{"formula": "PtCu₂", "sg": "C2/m", "xc": "DFT-PBE", "lattice constant a [Å]": 8.225, "lattice constant b [Å]": 3.833, "lattice constant c [Å]": 5.272, "density [g/cm³]": 13.40, "mean distance to the nearest neighbour [Å]": 2.604, "β of the conventional cell [°]": 106.1}
{"formula": "C49 TiSi₂", "xc": "DFT (LDA)", "lattice constant a [Å]": 3.493, "lattice constant b [Å]": 13.29, "lattice constant c [Å]": 3.537, "density [g/cm³]": 4.210, "mean distance to the nearest neighbour [Å]": 2.471, "shortest distance from Si to its first shell of neighbours [Å]": 2.378, "measured": "density = 3.9 g/cm³ (C49); TiSi2 (Cmcm): a = 3.55, b = 13.49, c = 3.55 Å (film, X-ray diffraction, on the paper's own axes)"}
{"formula": "cubic perovskite BaTiO₃", "case": "uniaxial [001] strain of -2%", "xc": "GW (G0W0@PBE)", "calculated band gap [eV]": 3.07, "measured": "unstrained BaTiO3 (Pm-3m): band gap = 3.41 eV (thermal gap from high-temperature equilibrium conductivity (above 600 C), conductivity minimum vs PO2)"}
{"formula": "Ga₂CS", "sg": "R3m", "xc": "DFT-PBE", "hole mass (harmonic mean over directions) [m_e]": 0.285}
{"formula": "WO₂Br", "sg": "P4/mmm", "xc": "PW91", "density of states within about 0.2 eV of the Fermi level [states/eV per atom]": 0.475, "mean Fermi velocity [10⁵ m/s]": 5.723}
{"formula": "ordered CaZr₀.₅Ti₀.₅O₃", "sg": "P4/mmm", "xc": "DFT-PBE", "calculated band gap [eV]": 2.46}
{"formula": "Zr2NiP", "sg": "P21/m", "xc": "DFT-PBE", "density of states within about 0.2 eV of the Fermi level [states/eV per atom]": 0.745}
{"formula": "MnFe₇", "sg": "Cmmm", "case": "+1% equibiaxial strain in (010), other strain components zero", "xc": "MEAM (force field)", "energy relative to the unstrained cell [meV/atom]": 2.839, "mean in-plane stress, positive in tension [GPa]": 3.753}
{"formula": "ordered CdIn₀.₅Al₁.₅O₄", "sg": "Cm", "xc": "DFT-PBEsol", "volume [Å³ per atom]": 11.4}
{"formula": "Ta₅Nb", "sg": "P2/m", "case": "uniaxial [001] strain of -2.4%", "xc": "DFT-PBEsol", "longest distance from Ta to its first shell of neighbours [Å]": 3.314, "mean transverse strain [%]": 0.895}
{"formula": "Mn2AlB2 MAB phase", "sg": "Cmmm", "xc": "DFT-r2SCAN", "net magnetic moment [μB per atom]": 0.18}
{"formula": "ordered Si₁.₅Ge₀.₅C", "sg": "P3m1", "xc": "DFT-PBE", "volume [Å³ per atom]": 13.1}
{"formula": "Pb₂LaNbO₆", "sg": "C2/m", "xc": "HSE06@PBE", "calculated band gap [eV]": 3.02}
{"formula": "ordered Hf₀.₅Ti₀.₅VO₄", "sg": "Cm", "xc": "DFT-PBE", "largest spin moment on one atom [μB]": 0.928}
{"formula": "Li₄NbO₄", "sg": "I4/m", "xc": "DFT-PBEsol", "volume [Å³ per atom]": 10.5}
{"formula": "WS₂", "case": "free-standing 2D crystal, strained +2% along both in-plane axes", "xc": "DFT-PBE", "energy relative to the unstrained cell [meV/atom]": 12.15, "mean in-plane stress, positive in tension [N/m]": 3.273}
{"formula": "KScHf2O6", "sg": "P4/mmm", "xc": "MACE-MPA-0 (machine-learned potential)", "formation energy [eV per atom]": -3.11}
{"formula": "Pr₂AuO₄", "sg": "I4/mmm", "xc": "SevenNet-l3i5 (machine-learned potential)", "formation energy [eV per atom]": -2.34}
{"formula": "ordered GaP₀.₅As₀.₂₅Sb₀.₂₅", "sg": "Cm", "xc": "PET-OMAD-S (machine-learned potential)", "bulk modulus [GPa]": 66}
{"formula": "CoNiGeSi", "sg": "Pm", "case": "under uniaxial strain of +2% in the [001] direction, other dimensions fixed", "xc": "DFT-PBEsol", "mean distance to the nearest neighbour [Å]": 2.295, "shortest distance from Ge to its first shell of neighbours [Å]": 2.300, "longest distance from Ge to its first shell of neighbours [Å]": 2.641}
{"formula": "MgCd2Se3", "sg": "P21", "case": "-0.5% uniaxial strain along [010]", "xc": "vdW-DF", "hole mass (harmonic mean over directions) [m_e]": 0.374}
{"formula": "wurtzite CuI", "case": "uniaxial [0001] strain of +0.8%", "xc": "DFT-PBE", "lowest optical phonon at the zone centre (negative if imaginary) [cm⁻¹]": 41.74}
{"formula": "IrTe₂", "sg": "P-3m1", "xc": "PBE+D3(BJ)", "formation energy [eV per atom]": -0.26}
{"formula": "BaSr₂MgSn₂O₈", "sg": "P-3m1", "xc": "HSE06@PBE", "calculated smallest direct gap [eV]": 3.812}